DFT results

Q: What does r2SCAN+rVV10 give for Sc2(CN2)3 (C2/m)?
A: The calculated E_gap is 2.7 eV.

Task: estimate the r2SCAN result for YAl3C (Cmcm).
Answer: calculated E_gap 0.0 eV

Q: What does DD-r2SCANH with spin-orbit coupling give for CaAc2Te4 (I-42d)?
A: The calculated E_gap is 2.1 eV.

Q: What does HSE06 give for cristobalite-like boron phosphate?
A: The calculated E_gap is 9.5 eV.

Task: estimate the r2SCAN result for Cs3AgO2 (P42/mnm).
Answer: calculated E_gap 2.3 eV

Task: estimate the r2SCAN+rVV10 result for La2ON (P4/mmm).
Answer: calculated E_gap 0.0 eV

Task: estimate the DD-r2SCANH with spin-orbit coupling result for Ag4CuI4Br (I4).
Answer: calculated E_gap 1.9 eV

Task: estimate the HSE06 result for LiMnAuTe2 (P3m1).
Answer: calculated E_gap 1.2 eV

Task: estimate the HSE06 result for GaIBr4Cl4 (P1).
Answer: calculated E_gap 2.7 eV

Q: What does HSE06+D3 give for BiOBr (bismuth oxybromide) (Pnma)?
A: The calculated E_gap is 3.6 eV.
Experiment gives BiOBr (P4/nmm) a band gap of 2.7 eV.

Task: estimate the G0W0 with spin-orbit coupling result for berlinite-type gallium phosphate.
Answer: calculated E_gap 8.3 eV
When it is measured, the band gap is 7.1 eV.

Q: What does r2SCAN+rVV10 give for SrAc2Te7 (Cmmm)?
A: The calculated E_gap is 0.0 eV.

Q: What does r2SCAN give for BaCu2SnSe4 (Ama2) (no spin)?
A: The calculated E_gap is 0.8 eV.
When BaCu2SnSe4 (Ama2) is measured, the band gap is 1.72 eV (powder).

Task: estimate the G0W0 with spin-orbit coupling result for Na4SrP2 (R-3m).
Answer: calculated E_gap 2.0 eV

Task: estimate the HSE06+D3 result for InI (Cmcm).
Answer: calculated E_gap 1.4 eV

Q: What does HSE06 give for PbHfS3 (R3c)?
A: The calculated E_gap is 2.0 eV.

Task: estimate the HSE06 result for CaMn2As2 (P-3m1).
Answer: calculated E_gap 1.0 eV

Q: What does an optimally tuned hybrid give for Si12O23 (P1)?
A: The calculated E_gap is 9.5 eV.

Q: What does r2SCAN+rVV10 give for LiSrP (P63/mmc)?
A: The calculated E_gap is 1.7 eV.

Task: estimate the HSE06 result for TaNbSe2Cl2 (P3m1).
Answer: calculated E_gap 1.4 eV

Task: estimate the HSE06 result for MgHfF6 (R-3).
Answer: calculated E_gap 10.3 eV

Task: estimate the r2SCAN result for RbNaNb2S4 (P-3m1).
Answer: calculated E_gap 1.0 eV

Q: What does r2SCAN give for BaPd3Al2 (P6/mmm)?
A: The calculated E_gap is 0.0 eV.

Q: What does r2SCAN give for As2P2S4 (P21/c)?
A: The calculated E_gap is 2.3 eV.